ScYN₂ (space group P4/mmm)
functional: PET-MAD-S 1.6 (machine-learned potential)
C44: 138.1 GPa
Voigt-Reuss-Hill Poisson ratio ν_VRH: 0.172
speed of sound (longitudinal, polycrystalline): 8.187 km s⁻¹
transverse wave speed c_T in a polycrystalline solid: 5.154 km s⁻¹
elastic Debye temperature θ_D: 715.7 K

2H-CuScO₂ (space group P6₃/mmc), -1.2% biaxial strain in the (10-10) plane
functional: PET-OMat-S+D3(BJ) (machine-learned potential)
cell volume per atom: 13 Å^3/atom
experimental value: unstrained CuScO2 (P63/mmc): volume 12.79 Å³/atom (250 K, diffraction)

tetragonal potassium metaniobate
functional: r2SCAN+D3(BJ)-ATM
lowest optical phonon frequency at Γ (imaginary shown as negative): -121.1 1/cm
mean electronic dielectric constant ε_∞: 5.127
n_∞ (orientational average): 2.264
n_e − n_o: -0.203
experimental value: KNbO3 (Amm2): electronic permittivity 4.69, refractive index 2.3; KNbO3 (orthorhombic, Amm2): size of the birefringence 0.1323 (single crystal, at 1064 nm)

Ge₃Si₇ (space group R3m), -0.8% biaxial strain in the (010) plane
functional: GGA-PBEsol
remark: doubtful: the gap is so narrow that the bands may be inverted
electron effective mass: 0.27 m0